Calculated properties

| crystal | symmetry | case | theory | calculated band gap [eV] | lab value |
|---|---|---|---|---|---|
| F3P | Pnma | - | HSE06+D3 | 7.24 | - |
| AsGaHI | P3m1 | - | DD-r2SCANH with spin-orbit coupling | 1.05 | - |
| Be4Si11H21 | P-1 | - | HSE06 | 3.13 | - |
| BiSbTe3 | P2_1/m | - | HSE06 | 0.66 | - |
| As2Te2W | P3m1 | start: r²SCAN | GW (G0W0@r2SCAN) | 1.07 | - |
| LaN2Zr | Fd-3m | - | r2SCAN | 0.00 | - |
| BiIn7Sb2Te6 | C2 | - | HSE06 | 0.82 | - |
| Cu2CdSiSe3S | Cm | - | HSE06 | 1.68 | - |
| alpha-OPb | - | - | HSE06 | 1.96 | band gap 1.9 eV (litharge (α, tetragonal)) |
| defect chalcopyrite CdGa2Te4 | - | start: r²SCAN | GW (G0W0@r2SCAN) | 2.28 | - |
| Ge3Si4Sr | Cm | - | r2SCAN | 0.00 | - |
| Cl6HfPb | R-3 | - | HSE06 | 4.27 | - |
| Cs3MoNb3Te8 | P6_3/mmc | - | HSE06 | 0.92 | - |
| Cd2HgMgSe4 | I-42m | - | HSE06 | 1.61 | - |
| AlGeN3Zn | I-42d | - | r2SCAN | 2.82 | - |
| CHf6O | P-31c | - | r2SCAN | 0.00 | - |
| LaAcO2Te | Pmmn | - | DD-r2SCANH with spin-orbit coupling | 3.21 | - |
| ε-FeSi | P2_13 | - | r2SCAN | 0.00 | band gap 0.06 eV (electrical transport) |
| VW7 | Im-3m | - | r2SCAN+rVV10 | 0.00 | - |
| F2O2Sr2 | C2/m | - | HSE06 | 5.01 | - |
| ZnBeTe2 | I-42d | - | r2SCAN+rVV10 | 2.32 | - |
| ZnAl2SnP4 | I-4 | - | HSE06+D3 | 2.09 | - |
| BaCa2O18Sn3Te3 | P312 | - | HSE06 | 4.61 | - |
| AuBiO3 | Pbcm | - | r2SCAN | 0.99 | - |